Calculations on the Na_Ta defect in wolframite-type gallium orthotantalate (1/8 substitution) with mBEEF yield a calculated largest eigenvalue gap in the neighborhood of the Fermi level of 2.919 eV and a calculated E_LUMO − E_HOMO of 0.017 eV. Measurements on undoped GaTaO4 (P2/c) find a band gap of 4.61 eV (powder, diffuse reflectance).

Calculations on C7 Hf2 Ta2 V3 (space group No. 160) with DFT-r2SCAN yield a density of states within about 0.4 eV of the Fermi energy of 0.357 states/eV per atom.

With DFT-HSE06, we obtain for the neutral V_Co defect (next to 6 Co and 6 Ni) in Co7 Ni2 (space group No. 162) (nickel-rich, 27 atoms/cell) (remark: doubtful: it includes the strain energy of another functional's geometry) a formation energy E_f of 1.24 eV.

Calculations on the neutral H_i defect in Ga1 In3 N4 (space group No. 121) (relative to the pure elements, supercell of 32 atoms) with r2SCAN+D3(BJ) yield a formation energy E_f of 1.12 eV.

Calculations on Ag1 As2 Cu1 Ga4 Te4 (space group No. 21) with DFT-r2SCAN yield a bulk elastic modulus of 57 GPa.

Calculations on As1 Ca1 F1 Ru1 (space group No. 129) with PET-MAD-S 1.6 (machine-learned potential) yield a V/N of 16.7 Å³/atom.

With DFT-r2SCAN, we obtain for the neutral V_Nb defect (site 1 of 6) in C2 N5 Nb6 W1 (space group No. 1) (relative to the pure elements, supercell of 28 atoms) a formation energy E_f of 3.94 eV.

Calculations on Ag1 Au3 Cs6 I2 (space group No. 5) with DFT-HSE06 yield a V/N of 56.1 Å³/atom.

Calculations on a sheet of Zr4SnSe10 with DFT (LDA) yield an electron affinity of 5.67 eV.

Calculations on the Te_As defect in As2 Ca1 Cu2 Sr1 (space group No. 164) (1/8 substitution) with DFT-r2SCAN yield an a-axis length of 4.210 Å, a unit cell dimension c of 8.424 Å, a mean dopant–neighbour distance over the 3 closest atoms of 2.588 Å and a per-atom volume change ΔV/V_0 of 2.515 %.

Calculations on a neutral W interstitial in W2SSe3 (space group Imm2) (24-atom cell) with DFT-HSE06 (remark: doubtful: the cells may differ in a second way, such as a distortion that only some of them made, so their differences needn't come from the stated change) yield a calculated largest eigenvalue gap in the neighborhood of the Fermi level of 0.249 eV.

With PBEsol+DMFT, we obtain for a (010)-oriented Ga2 Pd1 Y1 surface (space group No. 63) (film thickness 10.0 Å) a calculated electronic band gap of 0.00 eV.

Calculations on Al1 Se8 W4 (space group No. 216) with HISS yield a density of states within about 0.4 eV of the Fermi energy of 0.543 states/eV per atom.

Calculations on a (100) film of C2 Ni1 Sc1 (ca. 8 Å thick, outermost nickel exchanged for copper) with DFT (LDA) yield a density of states within about 0.2 eV of the Fermi energy of 0.596 states/eV per atom and a maximum atom-resolved spin moment of 0.000 Bohr magnetons.

Calculations on Al1 Si1 Ta4 (space group No. 124) with WC yield a density of states within about 0.4 eV of the Fermi energy of 0.600 states/eV per atom.

Calculations on the Zr_Ru defect in rutile-type ruthenia (25% Zr doping) with DFT-PBEsol yield a density of states within about 0.4 eV of the Fermi energy of 0.628 states/eV per atom.

Calculations on the (11-20) surface of MoZnInF6 (space group P312) (8.2 Å film) with r2SCAN+rVV10 yield an ionization energy of 5.00 eV.

Calculations on Pb substituting for Sc in YScIn2N4 (space group P2/m) (1 in 4) with DFT-PBEsol yield an a-axis length of 5.660 Å, a b lattice parameter of 3.356 Å, a unit cell dimension c of 5.798 Å, a mean dopant–neighbour distance over the 6 closest atoms of 2.438 Å and a per-atom volume change ΔV/V_0 of 2.404 %.

Calculations on the (100) surface of La2Au2Al (space group P4/mbm) (11.8 Å film) with DFT-r2SCAN yield a calculated electronic band gap of 0.00 eV.

Calculations on Au7 Pd4 (space group No. 2) with SevenNet-l3i5 (machine-learned potential) yield a G_Hill of 30.08 GPa, a polycrystalline Young's modulus (Hill) of 84.37 GPa, a Voigt-Reuss-Hill Poisson ratio ν_VRH of 0.402, a v_L (polycrystal) of 3.398 km/s, a transverse sound velocity v_t of the polycrystalline aggregate of 1.373 km/s and a Debye temperature from elastic constants of 179.8 K.

Calculations on a (100)-oriented Pd7 Ti3 surface (space group No. 12) (film thickness 20.6 Å) with BEEF-vdW yield a vacuum work function of 3.81 eV.

Calculations on a (010)-oriented Cd5 S2 Se1 Te2 surface (space group No. 8) (film thickness 4.3 Å) with DFT (LDA) yield an electron affinity of 3.81 eV.

Calculations on the (101) surface of La2Pd2O5 (space group P42/m) (8.5 Å film) with DFT-PBEsol yield an electron affinity of 3.93 eV.

With DFT-PBEsol, we obtain for Mo substituting for Zn in Zn2SiO4 (space group I-42d) (1 in 16) a calculated largest eigenvalue gap in the neighborhood of the Fermi level of 2.249 eV and a calculated E_LUMO − E_HOMO of 0.000 eV. As measured, undoped Zn2SiO4 (willemite, R-3) has a band gap of 5.4 eV.

With r2SCAN+SOC, we obtain for a (010)-oriented Mo2 Nb3 W1 surface (space group No. 8) (film thickness 9.6 Å) (remark: doubtful: it includes the strain energy of another functional's geometry) a surface energy σ of 3.32 J m-2.

Calculations on a sheet of SnBiSbTe4 (space group P2/m) (2 layers) with DFT (LDA) yield an ionization energy of 4.86 eV.

Calculations on a (100)-oriented Ca1 Rb1 Sb1 surface (space group No. 129) (film thickness 10.7 Å) with DFT (LDA) (remark: doubtful: it includes the strain energy of another functional's geometry) yield a surface energy σ of 0.52 J m-2.

Calculations on Al substituting for Ni in Na2NiO2 (space group Immm) (under -0.5% of biaxial strain in the (100) plane (on the ordered crystal's own axes), 25% Al) with DFT-PBEsol yield a calculated largest eigenvalue gap in the neighborhood of the Fermi level of 0.270 eV and a calculated E_LUMO − E_HOMO of 0.000 eV.

With DFT-HSE06, we obtain for a (010)-oriented nickel tungsten oxide surface (space group No. 13) (film thickness 16.9 Å) (remark: not the ground state) a magnetic moment per atom of 0.33 Bohr magnetons per atom.

Calculations on Mo2 Ta1 (space group No. 123) with DFT-r2SCAN yield an a-axis length of 3.193 Å, a unit cell dimension c of 9.595 Å, a calculated density of 12.66 g/cc, a mean nearest-neighbour (NN) spacing of 2.754 Å and a minimum nearest-neighbour distance of 2.737 Å.

With PET-MAD-S 1.6 (machine-learned potential), we obtain for Ge4 Se4 Sn1 Te1 (space group No. 160) a bulk elastic modulus of 29 GPa.

With optB88-vdW, we obtain for a (110) film of Al2 Ni1 Ta1 (≈8-Å-thick layer with the outermost Al substituted by Ti, indices in the ordered crystal's lattice basis) a density of states within about 0.2 eV of the Fermi energy of 0.894 states/eV per atom.